Task: estimate the HSE06 hybrid DFT result for cesium tin trichloride [No. 33].
Answer: calculated smallest direct gap 3.20 eV
When CsSnCl3 (Pm-3m) is measured, the optical gap is 2.83 eV (at room temperature, by diffuse reflectance, on a powder).

Q: What does HSE06 hybrid DFT give for Cs3BiTe3 [No. 62]?
A: The calculated smallest direct gap is 1.73 eV and the bandgap calculated with spin–orbit coupling (SOC) is 1.38 eV.

Q: What does HSE06 hybrid DFT give for Mg6GeO8 [No. 225]?
A: The calculated smallest direct gap is 6.23 eV, the crystal density is 3.91 g/cc and the decomposition energy (negative if stable) is 10 meV/atom.

Q: What does HSE06 hybrid DFT give for K2MnV2O7 [No. 15]?
A: The calculated smallest direct gap is 2.86 eV.

Q: What does HSE06 hybrid DFT give for Ba3Pb2Si3O11 [No. 174]?
A: The calculated smallest direct gap is 4.14 eV and the bandgap calculated with spin–orbit coupling (SOC) is 4.05 eV.

Task: estimate the HSEsol result for La2BeO4 [No. 14].
Answer: calculated smallest direct gap 5.53 eV, crystal density 6.75 g/cc and decomposition energy (negative if stable) 14 meV/atom

Task: estimate the HSE06 hybrid DFT result for monoclinic Gd2O3 [C2/m].
Answer: calculated smallest direct gap 5.29 eV
In the lab, it shows an optical gap of 5.1 eV (roughly, at an unstated temperature, by electron energy-loss spectroscopy, on a thinned polycrystal).

Task: estimate the HSE06 hybrid DFT result for NaFeAlH6 [No. 149].
Answer: calculated smallest direct gap 3.50 eV

Task: estimate the HSE06+D3 result for trifluorosulfonium tetrafluoroborate [No. 36].
Answer: calculated smallest direct gap 7.82 eV, crystal density 2.05 g/cc and decomposition energy (negative if stable) 8 meV/atom

Q: What does r2SCAN+U give for Y5V2O12 [P-1]?
A: The calculated smallest direct gap is 1.05 eV.

Task: estimate the HSE06 hybrid DFT result for Bi2O2(TeO3) [C2/c].
Answer: calculated smallest direct gap 3.25 eV and bandgap calculated with spin–orbit coupling (SOC) 3.15 eV
Experimentally, Bi2O2(TeO3) (Aem2) has a band gap of 3.21 eV.

Q: What does HSEsol give for Rb4LiSn8TeBr3Cl16 [No. 1]?
A: The calculated smallest direct gap is 3.53 eV, the bandgap calculated with spin–orbit coupling (SOC) is 3.40 eV, the crystal density is 3.76 g/cc and the decomposition energy (negative if stable) is 26 meV/atom.

Task: estimate the HSE06 hybrid DFT result for Ho6ReO12 [R-3] (remark: 4f levels left out).
Answer: calculated smallest direct gap 1.64 eV

Task: estimate the HSE06 hybrid DFT result for Be2B3C2N7 [No. 8].
Answer: calculated smallest direct gap 3.84 eV

Q: What does HSE06 hybrid DFT give for tantalum oxynitride [No. 12]?
A: The calculated smallest direct gap is 3.64 eV.
As measured, it has a smallest direct gap of 2.59 eV (powder, optical).

Task: estimate the HSE06 hybrid DFT result for mercury sulfide [No. 15].
Answer: calculated smallest direct gap 2.56 eV
Experiment gives HgS (P3121) a band gap of 2.0 eV (red form).

Q: What does HSE06 hybrid DFT give for CaHf5TiTaCo7Sb7As [R3m]?
A: The calculated smallest direct gap is 1.30 eV.

Task: estimate the HSE06 hybrid DFT result for KLaCu2B2S6 [No. 1].
Answer: calculated smallest direct gap 3.07 eV, bandgap calculated with spin–orbit coupling (SOC) 2.97 eV, crystal density 3.19 g/cc and decomposition energy (negative if stable) 31 meV/atom

Task: estimate the r2SCAN0 result for Ba3SiO5 [Pa-3].
Answer: calculated smallest direct gap 5.66 eV, bandgap calculated with spin–orbit coupling (SOC) 5.61 eV, crystal density 5.57 g/cc and decomposition energy (negative if stable) 63 meV/atom

Q: What does r2SCAN meta-GGA give for AgZn2GaSe4 [No. 121]?
A: The calculated smallest direct gap is 1.25 eV.

Task: estimate the r2SCANh result for BeZnP4 [No. 19].
Answer: calculated smallest direct gap 2.10 eV, crystal density 3.05 g/cc and decomposition energy (negative if stable) 32 meV/atom

Task: estimate the HSE06 hybrid DFT result for gamma-bismuth triborate [No. 14].
Answer: calculated smallest direct gap 4.95 eV

Q: What does HSE06 hybrid DFT give for phosphorus oxynitride [No. 24]?
A: The calculated smallest direct gap is 7.25 eV.

Task: estimate the r2SCAN+U result for LiFe2F6 [P42nm].
Answer: calculated smallest direct gap 0.98 eV

Q: What does r2SCAN+rVV10 give for BaZrCl6 [R-3]?
A: The calculated smallest direct gap is 4.11 eV.

Task: estimate the HSE06+D3 result for BaAg2Te2 [No. 62].
Answer: calculated smallest direct gap 1.57 eV, bandgap calculated with spin–orbit coupling (SOC) 1.37 eV, crystal density 7.14 g/cc and decomposition energy (negative if stable) -21 meV/atom

Task: estimate the HSE06 hybrid DFT result for InAl3P4 [Pmn21].
Answer: calculated smallest direct gap 2.59 eV, bandgap calculated with spin–orbit coupling (SOC) 2.41 eV, crystal density 3.06 g/cc and decomposition energy (negative if stable) 7 meV/atom

Task: estimate the r2SCAN meta-GGA result for Cs2NdReN4 [No. 31] (remark: 4f levels left out).
Answer: calculated smallest direct gap 2.38 eV

Task: estimate the HSEsol result for CsSr2I5 [Cmcm].
Answer: calculated smallest direct gap 4.87 eV, bandgap calculated with spin–orbit coupling (SOC) 4.44 eV, crystal density 4.16 g/cc and decomposition energy (negative if stable) 19 meV/atom

Q: What does r2SCAN meta-GGA give for Al2Mo3O8 [No. 186] (spin-restricted)?
A: The calculated smallest direct gap is 0.50 eV.

Q: What does r2SCAN meta-GGA give for Ga3P3N8 [No. 2]?
A: The calculated smallest direct gap is 4.23 eV.

Task: estimate the HSE06 hybrid DFT result for manganese selenide [No. 194].
Answer: calculated smallest direct gap 2.90 eV and bandgap calculated with spin–orbit coupling (SOC) 2.07 eV
Measurements on MnSe (F-43m) find a band gap of 3.4 eV (film). Measurements on MnSe (NaCl type, Fm-3m) find a band gap of 2.5 eV.